Simulation summary

Mg2Zr3O8 (P63mc) | GGA-PBE | lattice constant a 6.400 Å | lattice constant c 9.432 Å | density 4.470 g/cm³ | mean distance to the nearest neighbour 2.075 Å
Cu2InGaSe4 (I-4), +1.5% biaxial strain in the (001) plane | GGA-PBE | lattice constant a 5.862 Å | lattice constant c 11.35 Å | density 5.343 g/cm³ | mean distance to the nearest neighbour 2.480 Å | shortest distance from Se to its first shell of neighbours 2.446 Å | longest distance from Se to its first shell of neighbours 2.648 Å
Ni2GeSi (Pmn21) | GGA-PBEsol | lattice constant a 3.362 Å | lattice constant b 5.257 Å | lattice constant c 5.642 Å | density 7.264 g/cm³ | mean distance to the nearest neighbour 2.295 Å | shortest distance from Si to its first shell of neighbours 2.256 Å
Ga2SeS (P3m1), +2% [11-20] uniaxial strain | PBE+D3(BJ) | lattice constant a 3.700 Å | lattice constant c 31.10 Å | density 4.459 g/cm³ | mean distance to the nearest neighbour 2.416 Å | shortest distance from S to its first shell of neighbours 2.377 Å | longest distance from S to its first shell of neighbours 2.393 Å
Si2GeSn (P3m1), +1% uniaxial strain along [0001] | r2SCAN meta-GGA | lattice constant a 4.067 Å | lattice constant c 13.59 Å | density 4.222 g/cm³ | mean distance to the nearest neighbour 2.478 Å | shortest distance from Ge to its first shell of neighbours 2.459 Å | longest distance from Ge to its first shell of neighbours 2.567 Å
HfPtSi (Pnma), -1.5% [001] uniaxial strain | GGA-PBEsol | lattice constant a 6.566 Å | lattice constant b 3.891 Å | lattice constant c 7.399 Å | density 14.11 g/cm³ | mean distance to the nearest neighbour 2.534 Å | shortest distance from Si to its first shell of neighbours 2.445 Å; vs observed: HfPtSi (Pnma): a = 6.55, b = 3.881, c = 7.505 Å (quoted from experiment, on the paper's own axes)
MnSbO3 (R3m), -3% (0001) biaxial strain | GGA-PBEsol | lattice constant a 5.378 Å | lattice constant c 7.202 Å | density 6.204 g/cm³ | mean distance to the nearest neighbour 1.950 Å | shortest distance from Sb to its first shell of neighbours 2.084 Å | longest distance from Sb to its first shell of neighbours 2.084 Å
Mg3SeTe2 (Imm2), +3% [100] uniaxial strain | GGA-PBEsol | lattice constant a 4.574 Å | lattice constant b 13.34 Å | lattice constant c 6.096 Å | density 3.635 g/cm³ | mean distance to the nearest neighbour 2.654 Å | shortest distance from Mg to its first shell of neighbours 2.577 Å
LiPd4AgAl2 (R-3m) | GGA-PBEsol | lattice constant a 4.280 Å | lattice constant c 21.26 Å | density 8.780 g/cm³ | mean distance to the nearest neighbour 2.562 Å
half-Heusler IrMnSb, +2.25% (111) biaxial strain | GGA-PBEsol | lattice constant a 6.076 Å | density 10.94 g/cm³ | mean distance to the nearest neighbour 2.588 Å | shortest distance from Mn to its first shell of neighbours 2.576 Å | longest distance from Mn to its first shell of neighbours 2.649 Å | strain normal to the (111) plane -2.305 %; vs observed: unstrained IrMnSb (C1_b half-Heusler, F-43m): a = 6.164 Å (298 K)
LiCo2O4 (P2/m), +1.5% [010] uniaxial strain | GGA-PBE | lattice constant a 4.842 Å | lattice constant b 2.872 Å | lattice constant c 5.106 Å | density 4.674 g/cm³ | mean distance to the nearest neighbour 1.928 Å | shortest distance from O to its first shell of neighbours 1.888 Å; vs observed: Li0.5CoO2 (P2/m): a = 4.866, b = 2.81, c = 5.058 Å (X-ray powder diffraction, on the paper's own axes)
monoclinic HfO2 (P21/c), +1% (010) biaxial strain | GGA-PBEsol | lattice constant a 5.150 Å | lattice constant b 5.131 Å | lattice constant c 5.318 Å | density 10.09 g/cm³ | mean distance to the nearest neighbour 2.072 Å | shortest distance from O to its first shell of neighbours 2.037 Å; vs observed: HfO2 (P21/c): a = 5.116, b = 5.172, c = 5.295 Å (on the paper's own axes); unstrained HfO2 (monoclinic, P21/c): density 10.3 g/cm³ (powder)
LaPrCl6 (P-6), +1.6% (0001) biaxial strain | GGA-PBEsol | lattice constant a 7.524 Å | lattice constant c 4.194 Å | density 3.978 g/cm³ | mean distance to the nearest neighbour 2.876 Å | shortest distance from Pr to its first shell of neighbours 2.861 Å | longest distance from Pr to its first shell of neighbours 2.955 Å
V2Se8I (I422) | GGA-PBE | lattice constant a 9.770 Å | lattice constant c 12.54 Å | density 4.775 g/cm³ | mean distance to the nearest neighbour 2.485 Å | shortest distance from Se to its first shell of neighbours 2.364 Å | longest distance from Se to its first shell of neighbours 2.634 Å
Mg7SeTe6 (R-3m) | GGA-PBE | lattice constant a 4.179 Å | lattice constant c 71.60 Å | density 4.668 g/cm³ | mean distance to the nearest neighbour 2.946 Å | shortest distance from Se to its first shell of neighbours 2.854 Å | longest distance from Se to its first shell of neighbours 2.854 Å
PdSeS (P21/c), +2% [001] uniaxial strain | rev-vdW-DF2 | lattice constant a 5.783 Å | lattice constant b 7.147 Å | lattice constant c 5.766 Å | density 6.061 g/cm³ | mean distance to the nearest neighbour 2.303 Å | shortest distance from S to its first shell of neighbours 2.112 Å
Nb2O5 (Cmmm) | GGA-PBE | lattice constant a 3.851 Å | lattice constant b 13.18 Å | lattice constant c 3.881 Å | density 4.481 g/cm³ | mean distance to the nearest neighbour 1.943 Å | shortest distance from Nb to its first shell of neighbours 1.910 Å; vs observed: Nb2O5 (phase not stated): density 4.55 g/cm³
ZrSi5N8 (I-4), +1.5% (001) biaxial strain | DFT-LDA | lattice constant a 6.748 Å | lattice constant c 6.386 Å | density 3.926 g/cm³ | mean distance to the nearest neighbour 1.752 Å | shortest distance from Si to its first shell of neighbours 1.700 Å | longest distance from Si to its first shell of neighbours 1.811 Å
AuAgGa4 (Pmn21), -0.8% (010) biaxial strain | GGA-PBEsol | lattice constant a 3.537 Å | lattice constant b 7.071 Å | lattice constant c 8.379 Å | density 9.251 g/cm³ | mean distance to the nearest neighbour 2.635 Å | shortest distance from Au to its first shell of neighbours 2.563 Å
cubic Sr2NiWO6, pressurized to 2 GPa | GGA-PBE | lattice constant a 7.921 Å | density 6.866 g/cm³ | mean distance to the nearest neighbour 2.113 Å | mean distance from the Ni site to its 6 nearest neighbours 2.032 Å; vs observed: Sr2NiWO6 (tetragonal double perovskite, I4/m): density 6.97 g/cm³ (powder, nanostructure, 292 K, X-ray density, nanocrystalline, 49 nm crystallites, XRD Rietveld refinement)
Zn4SSe2Te (Pm) | GGA-PBE | lattice constant a 6.692 Å | lattice constant b 4.082 Å | lattice constant c 7.067 Å | density 4.981 g/cm³ | mean distance to the nearest neighbour 2.445 Å | β of the conventional cell 90.00 °
NaCuCl2 (P4/mmm) | GGA-PBE | lattice constant a 3.817 Å | lattice constant c 5.359 Å | density 3.349 g/cm³ | mean distance to the nearest neighbour 2.680 Å
NaLiTi2O4 (C2/m), -1% (001) biaxial strain | GGA-PBEsol | lattice constant a 10.50 Å | lattice constant b 2.891 Å | lattice constant c 5.095 Å | density 4.120 g/cm³ | mean distance to the nearest neighbour 2.067 Å | shortest distance from O to its first shell of neighbours 2.021 Å
TiVO4 (Pc), +1.5% (010) biaxial strain | GGA-PBEsol | lattice constant a 5.495 Å | lattice constant b 4.484 Å | lattice constant c 5.480 Å | density 4.423 g/cm³ | mean distance to the nearest neighbour 1.847 Å | shortest distance from Ti to its first shell of neighbours 1.841 Å
Mg3ZnS2Se2 (I4/mmm) | GGA-PBE | lattice constant a 5.327 Å | lattice constant c 10.73 Å | density 3.929 g/cm³ | mean distance to the nearest neighbour 2.660 Å | shortest distance from Se to its first shell of neighbours 2.664 Å | longest distance from Se to its first shell of neighbours 2.683 Å
willemite-II Si3N4 (I-43d) | GGA-PBEsol | lattice constant a 6.452 Å | density 3.469 g/cm³ | mean distance to the nearest neighbour 1.746 Å; vs observed: Si3N4 (β, P63/m): density 3.19 g/cm³ (x-ray diffraction)
GaBP2 (P-4m2) | r2SCAN meta-GGA | lattice constant a 3.488 Å | lattice constant c 5.144 Å | density 3.781 g/cm³ | mean distance to the nearest neighbour 2.113 Å
Pb3Cd3S2Se4 (P4mm) | r2SCAN meta-GGA | lattice constant a 4.204 Å | lattice constant c 17.39 Å | density 7.231 g/cm³ | mean distance to the nearest neighbour 2.780 Å
EuNi2Si (Pnma) | PBE+U | lattice constant a 7.278 Å | lattice constant b 6.267 Å | lattice constant c 5.779 Å
Pb4SSeTe2 (C2/m) | DFT-LDA | lattice constant a 14.44 Å | lattice constant b 4.363 Å | lattice constant c 7.557 Å | density 8.467 g/cm³ | mean distance to the nearest neighbour 3.023 Å | β of the conventional cell 100.0 °
trigonal Te (P3221), +3.6% [0001] uniaxial strain | PBE+D3(BJ) | lattice constant a 4.244 Å | lattice constant c 6.188 Å | density 6.586 g/cm³ | mean distance to the nearest neighbour 2.926 Å | shortest distance from Te to its first shell of neighbours 2.926 Å | longest distance from Te to its first shell of neighbours 2.926 Å; vs observed: unstrained Te (hexagonal-rhombohedral, P3121): density 6.24 g/cm³ (293 K); unstrained Te (selenium type, hexagonal, P3121): a = 4.457, c = 5.929 Å
Sn2GeSi (Pmm2), -2% (001) biaxial strain | DFT-LDA | lattice constant a 4.109 Å | lattice constant b 4.168 Å | lattice constant c 6.145 Å | density 5.335 g/cm³ | mean distance to the nearest neighbour 2.507 Å | shortest distance from Si to its first shell of neighbours 2.436 Å